We ran r2SCAN meta-GGA on MnAgAl2 (space group #123) (at the lattice parameters of MnNiAl2) and found that its density of states N(E) averaged over approximately EF ± 0.2 eV is 0.392 states/eV per atom, its average electron speed at the Fermi level is 4.249 10⁵ m/s, its near-EF spin polarization is -57.01 % and its highest spin moment of any atom is 1.558 μB.

We ran r2SCAN meta-GGA on GeSiCSn (space group #25) (pressure: 4 GPa) and found that its density of states N(E) averaged over approximately EF ± 0.2 eV is 0.245 states/eV per atom and its average electron speed at the Fermi level is 8.913 10⁵ m/s.

When BeNi (space group Pm-3m) (-1.6% biaxial strain in the (001) plane) is calculated with DFT (PBEsol), the density of states N(E) averaged over approximately EF ± 0.2 eV is 0.384 states/eV per atom, the average electron speed at the Fermi level is 5.445 10⁵ m/s and the mean in-plane stress (negative in compression) is -1.756 GPa.

When Zr2InS3 (space group #164) (pressure: 0.5 GPa) is calculated with revPBE, the density of states N(E) averaged over approximately EF ± 0.2 eV is 0.469 states/eV per atom.

We ran AM05 on Zr2TiVSi4 (space group Pmm2) (at 3 GPa) and found that its density of states N(E) averaged over approximately EF ± 0.2 eV is 0.506 states/eV per atom.

We ran DFT (PBEsol) on Co2Al (space group P-3m1) and found that its density of states N(E) averaged over approximately EF ± 0.2 eV is 1.073 states/eV per atom, its near-EF spin polarization is -51.20 % and its highest spin moment of any atom is 1.699 μB.

When rock-salt HgTe (space group Fm-3m) is calculated with r2SCAN meta-GGA, the density of states N(E) averaged over approximately EF ± 0.2 eV is 0.573 states/eV per atom and the average electron speed at the Fermi level is 7.812 10⁵ m/s.

When rock-salt TbSe (space group #225) is calculated with DFT (PBEsol), the density of states N(E) averaged over approximately EF ± 0.2 eV is 3.886 states/eV per atom, the average electron speed at the Fermi level is 0.733 10⁵ m/s, the near-EF spin polarization is -91.74 % and the highest spin moment of any atom is 5.544 μB. Measurements on it find an ordered moment of 7.5 μB (for Tb, 4.2 K).

When Ti3NbSi2Pb2 (space group Pmmm) (at 16 GPa) is calculated with DFT (PBE), the density of states N(E) averaged over approximately EF ± 0.2 eV is 0.652 states/eV per atom.

We ran optB88-vdW on alpha-Sn (pressure: 6 GPa) and found that its density of states N(E) averaged over approximately EF ± 0.2 eV is 0.035 states/eV per atom.

We ran optB86b-vdW on K2BiNbO6 (space group #6) (at the lattice parameters of K2TaNbO6) (remark: doubtful) and found that its density of states N(E) averaged over approximately EF ± 0.2 eV is 0.056 states/eV per atom.

When CaMnSi (space group #129) (uniaxial strain ∥ [001]: -0.75%) is calculated with DFT (PBE), the density of states N(E) averaged over approximately EF ± 0.2 eV is 0.741 states/eV per atom, the near-EF spin polarization is -14.95 % and the highest spin moment of any atom is 2.047 μB. Experimentally, unstrained CaMnSi (P4/nmm) has an ordered moment of 3.3 μB (for Mn, roughly, by neutron diffraction).

We ran DFT (PBEsol) on Mo3CrN4 (space group #187) (biaxial ε∥ = -1.6%, (0001) plane) and found that its density of states N(E) averaged over approximately EF ± 0.2 eV is 0.491 states/eV per atom, its E_strained − E_unstrained is 11.45 meV atom⁻¹ and its mean in-plane stress (negative in compression) is -12.88 GPa.

When A15 V3Ni is calculated with DFT (PBE), the density of states N(E) averaged over approximately EF ± 0.2 eV is 1.387 states/eV per atom.

When ScVC2 (space group #166) (+1.5% (0001) biaxial strain, out-of-plane dimension fixed) is calculated with DFT (PBEsol), the density of states N(E) averaged over approximately EF ± 0.2 eV is 0.230 states/eV per atom and the average electron speed at the Fermi level is 3.892 10⁵ m/s.

When SmLa (space group Pm-3m) is calculated with DFT (PBE), the density of states N(E) averaged over approximately EF ± 0.2 eV is 4.865 states/eV per atom, the average electron speed at the Fermi level is 1.107 10⁵ m/s, the near-EF spin polarization is 80.18 % and the highest spin moment of any atom is 5.797 μB.

When Re2N (space group #194) is calculated with LDA (VWN), the density of states N(E) averaged over approximately EF ± 0.2 eV is 0.381 states/eV per atom.

When Pt3NiGeSi3 (space group #6) (pressure: 8 GPa) is calculated with WC, the density of states N(E) averaged over approximately EF ± 0.2 eV is 0.257 states/eV per atom.

We ran r2SCAN+rVV10 on CuZnO2 (space group #115) and found that its density of states N(E) averaged over approximately EF ± 0.2 eV is 0.376 states/eV per atom, its average electron speed at the Fermi level is 2.321 10⁵ m/s, its near-EF spin polarization is -92.01 % and its highest spin moment of any atom is 0.620 μB.

When InGaPSb (space group P3m1) is calculated with DFT-LDA, the density of states N(E) averaged over approximately EF ± 0.2 eV is 0.175 states/eV per atom.

We ran r2SCAN meta-GGA on beta-LiAl (space group Fd-3m) and found that its density of states N(E) averaged over approximately EF ± 0.2 eV is 0.121 states/eV per atom and its temperature of fusion (T_fus) is 974.6 K. When LiAl (Fd-3m) is measured, the melting point is 700 °C.

When PtMoSe3Te (space group #156) is calculated with DFT-LDA, the density of states N(E) averaged over approximately EF ± 0.2 eV is 0.561 states/eV per atom.

We ran DFT (PBEsol) on ordered GaP0.5Sb0.5 (space group #160) (pressure: 8 GPa) and found that its density of states N(E) averaged over approximately EF ± 0.2 eV is 0.037 states/eV per atom.

We ran DFT (PBEsol) on Nd2CuO4 (space group I4/mmm) (+1.5% uniaxial strain along [100]) and found that its density of states N(E) averaged over approximately EF ± 0.2 eV is 1.633 states/eV per atom, its near-EF spin polarization is 95.38 %, its highest spin moment of any atom is 2.721 μB, its E_strained − E_unstrained is 1.618 meV atom⁻¹ and its tension-positive uniaxial stress is 2.848 GPa. Experiment gives Nd2CuO4 (I4/mmm) an ordered moment of 1.3 μB (for Nd, roughly, at 0.4 K, by neutron scattering, on a single crystal).

We ran WC on ordered PbGe0.5Si0.5 (space group #12) (at the lattice parameters of Sn2GeSi) and found that its density of states N(E) averaged over approximately EF ± 0.2 eV is 0.217 states/eV per atom.

We ran DFT (PBE) on VNbC2 (space group P-6m2) (-4.5% biaxial strain in the (0001) plane) and found that its density of states N(E) averaged over approximately EF ± 0.2 eV is 0.808 states/eV per atom, its average electron speed at the Fermi level is 3.001 10⁵ m/s, its near-EF spin polarization is -2.40 %, its highest spin moment of any atom is 0.334 μB, its E_strained − E_unstrained is 85.39 meV atom⁻¹ and its mean in-plane stress (negative in compression) is -29.45 GPa.

We ran DFT (PBEsol) on Cu2TlTe2 (space group #139) (biaxial ε∥ = +1%, (001) plane) and found that its density of states N(E) averaged over approximately EF ± 0.2 eV is 0.360 states/eV per atom.

We ran DFT (PBEsol) on TaMo (space group Pm-3m) and found that its density of states N(E) averaged over approximately EF ± 0.2 eV is 0.600 states/eV per atom, its average electron speed at the Fermi level is 7.894 10⁵ m/s, its Voigt–Reuss–Hill shear modulus is 90.29 GPa, its Young's modulus (Voigt–Reuss–Hill average) is 241.3 GPa, its elastic modulus C11 is 404.2 GPa and its elastic modulus C12 is 166.4 GPa.

We ran r2SCAN meta-GGA on CdMn3Te4 (space group #164) (remark: not the ground state) and found that its density of states N(E) averaged over approximately EF ± 0.2 eV is 0.390 states/eV per atom, its near-EF spin polarization is 21.35 % and its highest spin moment of any atom is 4.344 μB.

We ran DFT-LDA on BaPd2PAs (space group #123) (biaxial ε∥ = +3%, (001) plane) and found that its density of states N(E) averaged over approximately EF ± 0.2 eV is 0.338 states/eV per atom.

When WTiO4 (space group Cmmm) is calculated with r2SCAN meta-GGA, the density of states N(E) averaged over approximately EF ± 0.2 eV is 0.608 states/eV per atom.

We ran optB88-vdW on bcc Nb and found that its density of states N(E) averaged over approximately EF ± 0.2 eV is 1.568 states/eV per atom and its average electron speed at the Fermi level is 5.468 10⁵ m/s.